Task: estimate the r2SCAN+U result for orthorhombic chromium dioxide (CrO2) (space group No. 62).
Answer: computed VBM–CBM gap 0.00 eV

Q: What does DFT-PBE give for cubic lithium hydride (LiH) (space group No. 216)?
A: The computed VBM–CBM gap is 4.20 eV.

Q: What does r2SCAN+rVV10 give for monoclinic B3O4Cl (space group No. 4) (spin-restricted)?
A: The computed VBM–CBM gap is 6.82 eV.

Task: estimate the DFT-HSE06 result for double perovskite barium lutetium tantalate.
Answer: computed VBM–CBM gap 5.05 eV

Task: estimate the DFT-HSE06 result for cubic TaTl3S4 (space group No. 215).
Answer: computed VBM–CBM gap 4.20 eV
When TaTl3S4 (I-43m) is measured, the band gap is 2.7 eV (optical absorption edge).

Task: estimate the DFT-PBE result for orthorhombic AlNaCs2Sb2 (space group No. 72).
Answer: computed VBM–CBM gap 1.18 eV

Task: estimate the r2SCAN+U result for tetragonal titanium trifluoride (TiF3) (space group No. 80).
Answer: computed VBM–CBM gap 2.20 eV

Task: estimate the DFT-r2SCAN result for Li2MgS2 (space group Pna21).
Answer: computed VBM–CBM gap 4.10 eV

Task: estimate the DFT-HSE06 result for orthorhombic lithium metaborate (LiBO2) (space group No. 33).
Answer: computed VBM–CBM gap 10.07 eV
Measurements on LiBO2 (P21/c) find an optical gap of 7.56 eV (vacuum-UV transmission cutoff).

Task: estimate the DFT-r2SCAN result for trigonal Ga2Zn3Rh9Li4 (space group No. 164).
Answer: computed VBM–CBM gap 0.00 eV

Task: estimate the DFT-r2SCAN result for Ag3Co(CN)6 (space group P-31m).
Answer: computed VBM–CBM gap 3.49 eV

Q: What does DFT-r2SCAN give for Na2MgGeO4 (space group Pc)?
A: The computed VBM–CBM gap is 4.04 eV.

Q: What does DFT-r2SCAN give for monoclinic SnSr4I4 (space group No. 12)?
A: The computed VBM–CBM gap is 0.59 eV.

Task: estimate the DD-r2SCANH with spin-orbit coupling result for trigonal HfRbFrF6 (space group No. 156).
Answer: computed VBM–CBM gap 11.23 eV

Q: What does DFT-r2SCAN give for cubic SnIrZrNa (space group No. 216)?
A: The computed VBM–CBM gap is 1.65 eV.

Task: estimate the r2SCAN+U result for triclinic Fe2Na3O5 (space group No. 2).
Answer: computed VBM–CBM gap 0.61 eV

Q: What does r2SCAN+U give for La2NiFeO6 (space group R-3)?
A: The computed VBM–CBM gap is 0.00 eV.

Q: What does r2SCAN+U give for cubic lithium iron(III) oxide (LiFeO2) (space group No. 227)?
A: The computed VBM–CBM gap is 1.50 eV.

Task: estimate the DFT-HSE06 result for cubic RhPSe (space group No. 198).
Answer: computed VBM–CBM gap 1.85 eV

Q: What does DFT-r2SCAN give for monoclinic In2MgSiP4 (space group No. 7)?
A: The computed VBM–CBM gap is 1.63 eV.

Q: What does DFT-HSE06 give for vacancy-ordered double perovskite thallium zirconium chloride?
A: The computed VBM–CBM gap is 4.52 eV.

Q: What does r2SCAN+rVV10 give for HoScO2Cl2 (space group Pmmn) (remark: 4f levels left out)?
A: The computed VBM–CBM gap is 3.27 eV.

Q: What does DFT-HSE06 give for rhombohedral LiNaF2 (space group No. 166)?
A: The computed VBM–CBM gap is 9.62 eV.

Q: What does DFT-HSE06 give for tetragonal BeMg3Se4 (space group No. 121)?
A: The computed VBM–CBM gap is 3.72 eV.

Task: estimate the DFT-HSE06 result for tetragonal AcSI (space group No. 129).
Answer: computed VBM–CBM gap 3.82 eV

Q: What does DFT-HSE06 give for CrRuP4 (space group P2/m)?
A: The computed VBM–CBM gap is 0.77 eV.

Q: What does r2SCAN+rVV10 give for UOCl3 (space group P42/mnm)?
A: The computed VBM–CBM gap is 1.34 eV.

Task: estimate the DFT-HSE06 result for tetragonal MgCa2N2 (space group No. 139).
Answer: computed VBM–CBM gap 0.37 eV

Q: What does DFT-HSE06 give for BaLuHgF7 (space group I4mm)?
A: The computed VBM–CBM gap is 4.65 eV.

Task: estimate the DFT-r2SCAN result for spinel zinc gallate.
Answer: computed VBM–CBM gap 3.24 eV

Q: What does HSE06+D3 give for As2O3 (space group I-43d)?
A: The computed VBM–CBM gap is 4.63 eV.
In experiments on As2O3 (phase not stated), the band gap is 4.0 eV.

Q: What does GW (G0W0 from r2SCAN) give for rhombohedral Al2NaKH8 (space group No. 148)?
A: The computed VBM–CBM gap is 8.14 eV.